compound & symmetry & case & method & remark & theoretical band-gap energy [eV] & experiment \\
\hline
SrPtO$_{3}$ & P6$_{3}$22 & - & PBEsol & - & 2.0 & - \\
MoCo$_{5}$ & Cmmm & biaxial ε$_{∥}$ = -1.5%, (100) plane & BEEF-vdW & - & 0.0 & - \\
TaCo$_{3}$ & I4/mmm & - & WC & - & 0.0 & - \\
Rb$_{2}$TeO$_{2}$F$_{4}$ & I4/m & - & DD-r2SCANH & - & 8.7 & - \\
NaSrHfNbO6 & F-43m & - & GW (G0W0 from PBE) & - & 3.8 & - \\
Ba$_{2}$GeSe$_{2}$S$_{2}$ & P2$_{1}$/m & - & TASK & - & 3.0 & - \\
MgCd2ZnTe4 & R3m & -2.25% biaxial strain in the (0001) plane, other dimensions held & r²SCAN & - & 1.4 & - \\
NaScSe$_{2}$ & P3m1 & - & HSE06 & - & 2.5 & - \\
zinc-blende GaN & - & -1.6% [110] uniaxial strain & GLLB-SC & - & 3.0 & unstrained GaN (zincblende, F-43m): band gap 3.3 eV (0 K, direct) \\
WAl4 & I4/m & - & HSE12s & - & 0.0 & - \\
ZrWS3Se & Pm & - & LDA & - & 0.0 & - \\
NiCu$_{7}$ & I4/mmm & - & HSE06 & - & 0.0 & - \\
In2GaAs3 & C2/m & at 3 GPa & PBEsol & - & 0.0 & - \\
Ni$_{2}$Ge & P6$_{3}$/mmc & - & LAK & - & 0.0 & - \\
Tl$_{2}$GeBr$_{3}$Cl$_{2}$I & Cm & - & DD-r2SCANH & - & 1.8 & - \\
corundum-type V2O3 & R-3c & at 3 GPa & PBEsol+DMFT & - & 0.0 & V2O3 (C2/c) at ambient pressure: band gap 0.6 eV (at an unstated temperature) \\
Pb5S2SeTe2 & I4mm & at 6 GPa & HSEsol & doubtful: the gap is so narrow that the bands may be crossed or inverted & 0.1 & - \\
Cu4P3S4 & P-1 & -2.4% biaxial strain in the (001) plane, other dimensions held & r²SCAN & - & 1.3 & - \\
Ga4GeSb2Te & Fmm2 & Fmm2 order & r²SCAN & - & 0.4 & - \\
Zr$_{2}$PbC MAX phase & - & - & WC & - & 0.0 & - \\
Na$_{3}$CrO$_{4}$ & I$\bar{4}$2m & - & PBEsol & - & 0.0 & - \\
CaMnSb$_{2}$ & P4/nmm & - & WC & - & 0.0 & - \\
ordered In$_{0.4}$Ga$_{0.6}$N & R3m & -0.5% [11$\bar{2}$0] uniaxial strain & PBEsol & - & 0.2 & In0.4Ga0.6N (alloy, P63mc): band gap 2.05 eV (film, optical transmission) \\
IrCuZnGa & I$\bar{4}$m2 & biaxial ε$_{∥}$ = +1.2%, (001) plane & LDA & - & 0.0 & - \\
Ag$_{2}$PbSiO$_{4}$ & I$\bar{4}$ & - & GW (G0W0 from PBEsol) & - & 2.2 & - \\
BeZnHg4S2Se4 & Cm & - & r²SCAN & - & 0.5 & - \\
Zr$_{2}$MnS$_{4}$ & Fd$\bar{3}$m & ferromagnetic & PBEsol & - & 0.0 & - \\
In$_{2}$Ga$_{3}$Al$_{3}$As$_{8}$ & P3m1 & biaxial ε$_{∥}$ = -1.6%, (10$\bar{1}$0) plane & HSE06 & - & 1.1 & - \\
MnS & P42/mnm & - & PBEsol+DMFT & not the ground state & 2.9 & - \\
LuIBr & P2$_{1}$/m & - & HISS & - & 0.0 & - \\
Sr$_{4}$Ir$_{4}$Ga$_{2}$SiGe & I4mm & +1.2% [100] uniaxial strain & PBEsol & - & 0.0 & - \\
MnPt$_{3}$Ni$_{12}$ & P4/mmm & at the lattice parameters of MnCo$_{3}$Ni$_{12}$ & HSE06 & - & 0.0 & - \\